Computed values

| compound | space group | system | theory | remark | result | experimental value |
|---|---|---|---|---|---|---|
| CuLiCl₂ | P4/mmm | - | PET-OMat-S (machine-learned potential) | without LO-TO splitting | top zone-centre optical mode 232 1/cm | - |
| TaScPb₂O₆ | Pmm2 | - | MACE-MPA-0 (machine-learned potential) | - | cell volume per atom 14.2 Å³ per atom | - |
| ordered Ba₀.₅Sr₀.₅TiO₃ | Fm3̄m | (001) in-plane biaxial strain of +1.5%, no out-of-plane cell relaxation | GGA-PBE | - | ΔE vs. the undeformed cell 6.252 meV atom⁻¹; mean in-plane stress (negative in compression) 5.443 GPa | - |
| WTiZrSi₆ | P2 | biaxially strained by -0.75% in the (001) plane | LAK | - | density of electronic states g(E) within roughly 0.2 eV on either side of the Fermi level 0.224 states/eV per atom | - |
| Au₂HgSiS₄ | - | 2D form | GGA-PBE | - | CBM depth below vacuum 4.53 eV | - |
| TaMo | Cmmm | - | GGA-PBEsol | - | cell volume per atom 16.3 Å³ per atom | - |
| fcc Fe | Fm-3m | - | SevenNet-0 (machine-learned potential) | not the ground state | B_0 36 GPa | bulk modulus 127 GPa (fcc, zero-pressure term of linear pressure fit, synchrotron X-ray diffraction) |
| ordered Ba₀.₅Sr₀.₅ZrO₃ | Fm3̄m | - | MACE-MPA-0 (machine-learned potential) | - | heat of formation -3.36 eV per atom | - |
| HgNaP | P6₃mc | - | BLYP | - | modulus of rigidity (Hill average) 12.38 GPa; Young's modulus E in the Hill approximation 32.11 GPa; elastic stiffness constant C11 75.12 GPa; elastic stiffness constant C12 34.03 GPa; elastic stiffness constant C13 3.81 GPa; elastic stiffness constant C33 34.22 GPa | - |
| ordered In₀.₅Ga₀.₅As | Cm | - | GGA-PBE | - | cell volume per atom 26.6 Å³ per atom | - |
| GaAu₃ | Pm3̄m | - | SCAN | - | cell volume per atom 16.7 Å³ per atom | - |
| ordered Sc₀.₅In₀.₅N | R3̄m | ε_[0001] = -1.5%, uniaxial | GGA-PBE | - | calculated E_g (direct) 2.642 eV | - |
| ordered YSc₁.₅Al₀.₅N₃ | C2/m | under 5 GPa pressure | WC | doubtful: the gap is so narrow that the bands may be crossed or inverted | calculated bandgap energy 0.08 eV | - |
| HgPSe3 | C2/m | +1% biaxial strain in the (001) plane | PBE+D3(BJ) | - | a 6.672 Å; lattice parameter b 11.47 Å; cell parameter along the c axis 7.026 Å; calculated density 6.123 g/cc; average nearest-neighbor distance 2.327 Å; shortest bond length from Se to its first coordination sphere 2.201 Å | unstrained HgPSe3 (monoclinic, C2/c): density 6.05 g/cm³ (directly measured, not X-ray) |
| SrKCO₃F | P6̄m2 | ε_[0001] = +4.5%, uniaxial | LDA | doubtful | hole effective mass (harmonic mean over directions) 1.570 m0 | - |
| AuGaSSe | Cm | +0.5% biaxial strain in the (001) plane | r2SCAN+D3(BJ) | - | ΔE vs. the undeformed cell 0.406 meV atom⁻¹; mean in-plane stress (negative in compression) 0.608 GPa | - |
| Al₆La | Pm3̄m | - | LDA | - | softest optical mode frequency at q = 0 (negative if unstable) -103.2 1/cm | - |
| ordered In₀.₄Ga₀.₄Al₀.₂N | R3̄m | - | MACE-MPA-0 (machine-learned potential) | without LO-TO splitting | top zone-centre optical mode 643 1/cm | - |
| 1T-SnSe2 | P-3m1 | - | vdW-DF-cx | - | cell volume per atom 25.8 Å³ per atom | volume 25.74 Å³/atom (diffraction) |
| ordered Hf₀.₅Ti₀.₅Ir₂ | F4̄3m | - | GGA-PBEsol | - | heat of formation -0.52 eV per atom | - |
| Mn₂CuScS₄ | P4/mmm | - | PET-OMat-S (machine-learned potential) | - | cell volume per atom 16.0 Å³ per atom | - |
| Ge8SSe7 | Pm | +3% biaxial strain in the (001) plane | rev-vdW-DF2 | - | cell volume per atom 24.3 Å³ per atom | - |
| TiSiC2 | P3m1 | - | WC | - | CBM effective mass 0.90 m0 | - |
| cubic sodium tungsten bronze (WNaO₃) | - | - | GGA-PBEsol | - | density of electronic states g(E) within roughly 0.2 eV on either side of the Fermi level 0.197 states/eV per atom | - |
| PbCdO₂ | - | 2D form | PBE+D3 | doubtful | ionization energy 3.98 eV | - |
| ordered Sn₀.₃₇₅Si₀.₁₂₅Ge₀.₅ | R3 | (0001) in-plane biaxial strain of +2%, no out-of-plane cell relaxation | r²SCAN | - | density of electronic states g(E) within roughly 0.2 eV on either side of the Fermi level 0.289 states/eV per atom; ΔE vs. the undeformed cell 6.649 meV atom⁻¹; mean in-plane stress (negative in compression) 2.234 GPa | - |
| ordered PbHf₀.₅Zr₀.₅O₃ | I4mm | biaxially strained by +1% in the (110) plane | r²SCAN | - | ε_zz (z normal to the (110) plane) -0.652 % | - |
| LaB₂C₂ | P4/mbm | - | GGA-PBEsol | - | density of electronic states g(E) within roughly 0.2 eV on either side of the Fermi level 0.194 states/eV per atom | - |
| ZrNbCSi | R3m | - | PET-OMAD-S (machine-learned potential) | - | B_0 162 GPa | - |
| VPbN₂F₂ | Pm | fixed HfVN₂F₂ cell | GGA-PBEsol | - | density of electronic states g(E) within roughly 0.2 eV on either side of the Fermi level 0.389 states/eV per atom | - |
| MnSSe | P2/m | - | rev-vdW-DF2 | - | heat of formation -0.57 eV per atom | - |
| ordered Sn₀.₂Si₀.₈C | R3m | biaxially strained by -1.2% in the (101̄0) plane | PET-OMAD-S (machine-learned potential) | - | cell volume per atom 11.2 Å³ per atom | - |